First-principles data

diphosphorus triselenide (P2Se3), atomically thin sheet, +2% in-plane uniaxial strain perpendicular to the shortest lattice vector
functional: DFT (r2SCAN)
calculated band gap: 2.02 eV

beta-cristobalite silicon dioxide (space group Fd-3m, no. 227), +2.4% strain along [111], no Poisson relaxation
functional: HSE06@PBE
calculated band gap: 7.01 eV
experiment: unstrained SiO2 (amorphous, fused silica): band gap 9.0 eV (298 K)

B1 indium(III) nitride, at the lattice parameters of ScN
functional: DFT-PBEsol
calculated band gap: 0.86 eV
experiment: InN (phase not stated): band gap 0.7 eV (298 K, low doping, approximate)

AlSnTi4W2 (space group R-3m, no. 166)
functional: DFT-PBE
calculated band gap: 0.00 eV

ordered Hf0.5Zr0.5O2 (space group Pmmn, no. 59)
functional: HSE06@PBE
calculated band gap: 6.26 eV

Co2PbV (space group Fm-3m, no. 225)
functional: DFT (r2SCAN)
calculated band gap: 0.00 eV

2H-silicon, +2.4% strain along [0001], no Poisson relaxation
functional: GW (G₀W₀@LDA)
remark: doubtful: the step to a band edge, which was taken from another method's bands, may not hold here
calculated band gap: 1.11 eV
experiment: unstrained Si (4-layer polytype, P63/mmc): band gap 1.2 eV (optical transmission)

As2Ga3Sb (space group P3m1, no. 156)
functional: DFT (LDA)
calculated band gap: 0.00 eV

Ge5Si7 (space group Cm)
functional: RPBE
calculated band gap: 0.64 eV

ordered Ta0.6Nb0.4C (space group R-3m, no. 166), +2% axial strain in the [11-20] direction
functional: DFT-PBEsol
calculated band gap: 0.00 eV

InPS4 (space group I-4, no. 82)
functional: PBE0@PBE
calculated band gap: 4.20 eV
experiment: band gap 3.44 eV

As2MgSn (space group I-42d, no. 122), at the lattice parameters of MgGeAs2
functional: HSE06@PBE
calculated band gap: 1.63 eV

β-silicon nitride, -0.8% (11-20) biaxial strain
functional: HSE06@PBE
calculated band gap: 5.95 eV
experiment: unstrained Si3N4 (amorphous): band gap 5.0 eV (approximate value)

BaC2O6Zn (space group R-3m, no. 166)
functional: PBEsol+D3(BJ)
calculated band gap: 3.03 eV

GeTi (space group F-43m, no. 216)
functional: hybrid DFT (HSE06)
remark: doubtful: the step to a band edge, which was taken from another method's bands, may not hold here
calculated band gap: 0.72 eV

SnGeSi4O12 (space group C2), -1% biaxial strain in the (001) plane
functional: HSE06@PBE
calculated band gap: 5.53 eV